Simulation summary

| Crystal | Space group | System | Theory | Remark | Result | measured |
|---|---|---|---|---|---|---|
| Pb1 Pt1 | #194 | - | DFT (PBEsol) | - | density of electronic states g(E) within roughly 0.2 eV on either side of the Fermi level 0.487 states/eV per atom; average band velocity magnitude at E_F 7.936 10⁵ m/s; polarization-averaged intraband plasma energy 6.707 eV; ω_p (basal plane) 7.293 eV; free-carrier plasma energy in the c direction 5.348 eV; ⟨ρλ⟩ (orientational average) 9.964 10⁻¹⁶ Ω m² | - |
| YbNbO4 (ytterbium orthoniobate) | #65 | - | DFT (PBE) | - | mean atomic volume 13.0 Å3/atom | - |
| Cu1 Fe1 Se1 Te1 | #25 | - | rev-vdW-DF2 | - | ΔH_f -0.06 eV atom⁻¹ | - |
| Si1 Sn1 | #119 | - | GFN1-xTB (tight binding) | - | mean atomic volume 18.9 Å3/atom | - |
| Ba2ZnMoO6 | Fm-3m | -1.5% biaxial strain in the (001) plane | DFT (PBEsol) | - | average electron effective mass 1.42 mₑ | - |
| As1 Cd1 Ge1 P1 | #160 | +4.5% shear, axes [11-20] and [0001] | DFT (PBEsol) | - | ⟨d_NN⟩ 2.386 Å; shortest Cd nearest-neighbour distance 2.463 Å; distance from cadmium to the furthest atom in its first coordination sphere 2.699 Å | - |
| Mo2 Si4 Ta1 Zr1 | #25 | - | r2SCAN meta-GGA | - | ΔH_f -0.20 eV atom⁻¹ | - |
| NiAl (nickel monoaluminide) | #187 | - | DFT (PBE) | - | density of electronic states g(E) within roughly 0.2 eV on either side of the Fermi level 0.395 states/eV per atom; average band velocity magnitude at E_F 6.132 10⁵ m/s; polarization-averaged intraband plasma energy 6.081 eV; ω_p (basal plane) 4.787 eV; free-carrier plasma energy in the c direction 8.069 eV; ⟨ρλ⟩ (orientational average) 10.21 10⁻¹⁶ Ω m² | - |
| fluorite-type scandium(II) hydride | - | +1% (001) biaxial strain | r2SCAN meta-GGA | - | density of electronic states g(E) within roughly 0.2 eV on either side of the Fermi level 0.227 states/eV per atom; average band velocity magnitude at E_F 5.856 10⁵ m/s; E_strain 0.999 meV/atom; direction-averaged in-plane stress σ_ip (positive for tension) 1.969 GPa | - |
| Ca2 Ni9 O13 | #12 | - | PBE+U | - | lattice parameter a 9.858 Å; b-axis length 3.023 Å; lattice parameter c 16.50 Å; conventional-cell β 99.30 degrees | - |
| C2 Cr1 Ta1 | #123 | in the unit cell of VTaC2 | DFT (PBE) | - | ⟨d_NN⟩ 2.167 Å; mean distance between the chromium site and the 6 closest atoms 2.173 Å | - |
| Nb1 O10 Ta3 | #25 | uniaxial strain ε = +3% along [001] | DFT (PBE) | - | average electron effective mass 0.61 mₑ | - |
| Sr2RuSnO6 | I4/m | at 10 GPa | SevenNet-0 (machine-learned potential) | - | mean atomic volume 12.5 Å3/atom | - |
| Ag2 Ga1 In1 Te4 | #42 | - | DFT-LDA | - | lattice parameter a 8.781 Å; b-axis length 8.806 Å; lattice parameter c 12.62 Å; mass density 6.199 g cm⁻³; ⟨d_NN⟩ 2.669 Å; shortest In nearest-neighbour distance 2.809 Å | - |
| cubic Laves phase HfW2 | - | - | DFT (PBEsol) | without LO-TO splitting | top zone-centre optical mode 274 cm-1 | - |
| S | Pm-3m | - | PET-OMAD-S (machine-learned potential) | - | mean atomic volume 16.2 Å3/atom | S (Fddd): volume 25.76 Å³/atom (298 K, diffraction) |